Computed values

* GaNbF6 in Fm-3m: AM05 (remark: without LO-TO splitting) top optical phonon 665 cm-1
* Ti3S3Se2Te in R3, +3.6% uniaxial strain along [0001], other dimensions held: rVV10 (remark: without LO-TO splitting) top optical phonon 338 cm-1
* CaInO2Cl in No. 12: MACE-MPA-0 (machine-learned potential) (remark: without LO-TO splitting) top optical phonon 541 cm-1
* Au2TiF6 in No. 162: PET-MAD-S 1.6+D3(BJ) (machine-learned potential) (remark: without LO-TO splitting) top optical phonon 618 cm-1
* MgHg6Te7 in No. 160, -1.6% uniaxial strain along [0001]: PET-MAD-S 1.6+D3(BJ) (machine-learned potential) (remark: without LO-TO splitting) top optical phonon 270 cm-1
* Ga3BP4 in No. 38: PET-OMat-S (machine-learned potential) (remark: without LO-TO splitting) top optical phonon 607 cm-1
* CdAs2 in No. 98, +0.8% uniaxial strain along [001]: PET-OMAD-S (machine-learned potential) (remark: without LO-TO splitting) top optical phonon 246 cm-1
* AgInTe2 in P-4m2: PBEsol (remark: without LO-TO splitting) top optical phonon 171 cm-1; vs measured: AgInTe2 (I-42d): highest zone-centre phonon = 168 cm⁻¹ (far-infrared reflectivity)
* ZnGaAsS in No. 160: r2SCAN (remark: without LO-TO splitting) top optical phonon 309 cm-1
* MoCr5 in C2/m: HSE06 (remark: without LO-TO splitting) top optical phonon 396 cm-1
* SrIn2PbCl6 in No. 146: PBEsol (remark: without LO-TO splitting) top optical phonon 232 cm-1
* Ga2AlP2Sb in No. 156, at 1.5 GPa: r2SCAN (remark: without LO-TO splitting) top optical phonon 435 cm-1
* In2Al5Sb7 in No. 160: MACE-MPA-0 (machine-learned potential) (remark: without LO-TO splitting) top optical phonon 286 cm-1
* ordered Ga2.5Al0.5P2Bi in No. 25: PET-OMat-S (machine-learned potential) (remark: without LO-TO splitting) top optical phonon 386 cm-1
* Mo2PdSi3 in No. 38, on the lattice of Mo2GeSi3: SevenNet-l3i5 (machine-learned potential) (remark: without LO-TO splitting) top optical phonon 383 cm-1
* SrAl4S7 in No. 15: r2SCAN (remark: without LO-TO splitting) top optical phonon 527 cm-1
* Na3WO3F3 in No. 146: AM05 (remark: without LO-TO splitting) top optical phonon 914 cm-1
* ordered TaSi0.5Ge1.5 in No. 156: optB88-vdW (remark: without LO-TO splitting) top optical phonon 370 cm-1
* Tl2LiYI6 in No. 225: r2SCAN (remark: without LO-TO splitting) top optical phonon 210 cm-1
* ordered In0.6Al0.4P0.8Sb0.2 in No. 160: PET-OMat-S (machine-learned potential) (remark: without LO-TO splitting) top optical phonon 418 cm-1
* B1 ZrN, +4.5% shear strain between [001] and [110]: MACE-MPA-0 (machine-learned potential) (remark: without LO-TO splitting) top optical phonon 414 cm-1
* Ta4ZrNbW2Co4 in No. 38, +0.75% biaxial strain in the (001) plane: r2SCAN (remark: without LO-TO splitting) top optical phonon 323 cm-1
* IrN2 in P21/c: SevenNet-l3i5 (machine-learned potential) (remark: without LO-TO splitting) top optical phonon 807 cm-1
* Sn2Pb3Si3 in No. 35, +1% biaxial strain in the (001) plane: r2SCAN (remark: without LO-TO splitting) top optical phonon 360 cm-1
* CaPtPb2O6 in Cmmm, +3% uniaxial strain along [100]: r2SCAN (remark: without LO-TO splitting) top optical phonon 608 cm-1
* K2Ag2TiS4 in No. 21: HSE06 (remark: without LO-TO splitting) top optical phonon 418 cm-1
* LuCuO2 in R-3m, -1% biaxial strain in the (10-10) plane: PBEsol (remark: without LO-TO splitting) top optical phonon 702 cm-1
* GeClI in No. 62: r²SCAN+rVV10 (remark: without LO-TO splitting) top optical phonon 298 cm-1
* K2Li4LaAcAs4 in No. 12, +0.5% biaxial strain in the (001) plane: r2SCAN (remark: without LO-TO splitting) top optical phonon 383 cm-1
* MgZn5O6 in No. 164, at 6 GPa: PBEsol (remark: without LO-TO splitting) top optical phonon 615 cm-1
* Cu2ZnZrS2Te2 in No. 42, at 4 GPa: PET-OMat-S (machine-learned potential) (remark: without LO-TO splitting) top optical phonon 405 cm-1
* ordered Cd0.25Hg0.75S0.25Te0.75 in No. 38, +1.6% biaxial strain in the (001) plane: AM05 (remark: without LO-TO splitting) top optical phonon 223 cm-1